First-principles data

At the PBEsol level, NaNbO2 in P63/mmc, hexagonal shows a density of 5.561 g/cm^3, an average nearest-neighbor distance of 2.197 Å, an a-axis lattice constant of 2.931 Å, a lattice parameter c of 11.87 Å and a mean O-site bond distance (CN = 6) of 2.255 Å. When it is measured, a = 2.955, c = 11.647 Å (diffraction).